Calculated properties

With r²SCAN, we obtain for KAg3F6 (Cmmm) an atomic volume of 16.6 Å³ per atom. Calculations on Ni6GaSn (P4/mmm) with r²SCAN yield an atomic volume of 11.8 Å³ per atom. With r²SCAN, we obtain for Fe10GaB3 (Fm-3m) an atomic volume of 10.8 Å³ per atom. Calculations on Ti3ZnC2 (P63/mmc) with GGA-PBEsol yield an atomic volume of 12.3 Å³ per atom. Calculations on Mg2CdTe3 (Cc) with r2SCAN+rVV10 yield an atomic volume of 33.8 Å³ per atom. With HSE, we obtain for CrVMoO7 (P-1) an atomic volume of 14.0 Å³ per atom. Experiment gives it a volume of 13.91 Å³/atom (153 K, diffraction). With r²SCAN, we obtain for FePd5As (P4/mmm) an atomic volume of 15.3 Å³ per atom. With r2SCAN+rVV10, we obtain for Tl8S3I2 (C2/m) an atomic volume of 35.0 Å³ per atom. With r²SCAN, we obtain for Nb3Mo2 (I4/mmm) an atomic volume of 16.9 Å³ per atom. With r²SCAN, we obtain for PrCoSi (P4/nmm) an atomic volume of 19.5 Å³ per atom. Calculations on Pt5AgSi (P4/mmm) with r²SCAN yield an atomic volume of 15.6 Å³ per atom. With r2SCAN+rVV10, we obtain for Cr3Si-type V3Ni an atomic volume of 12.4 Å³ per atom. Calculations on Fe4Ni5 (I4/mmm) with r²SCAN yield an atomic volume of 11.1 Å³ per atom. With HSE, we obtain for CaRuO4 (P-1) an atomic volume of 13.0 Å³ per atom. Calculations on Ag2MgSiSe3S (P1) with r²SCAN yield an atomic volume of 24.2 Å³ per atom. Calculations on Sr2LuOsO6 (P21/c) with r²SCAN yield an atomic volume of 13.4 Å³ per atom. With r2SCAN+rVV10, we obtain for Ba2InSbS5 (Pnma) an atomic volume of 27.9 Å³ per atom. With r2SCAN+rVV10, we obtain for ordered Hg0.5Cd0.5Se0.5S0.5 (R3m) an atomic volume of 27.0 Å³ per atom. With r2SCAN+U, we obtain for alpha-PbO2-type manganese(II) fluoride an atomic volume of 12.9 Å³ per atom. Measurements on MnF2 (P42/mnm) find a volume of 13.10 Å³/atom (diffraction). Calculations on ordered Mg0.25Cd0.75S (P-43m) with r2SCAN+rVV10 yield an atomic volume of 24.4 Å³ per atom. Calculations on CuTi2O5 (C2/c) with r2SCAN+U yield an atomic volume of 10.6 Å³ per atom. Calculations on Hf6Zn7 (R-3m) with r²SCAN yield an atomic volume of 17.2 Å³ per atom. With r²SCAN, we obtain for Sr3As4 (Fdd2) an atomic volume of 28.8 Å³ per atom. Measurements on it find a volume of 28.30 Å³/atom (diffraction). Calculations on Ag2F5 (P-1) with r²SCAN yield an atomic volume of 13.9 Å³ per atom. Experimentally, it has a volume of 13.96 Å³/atom (diffraction).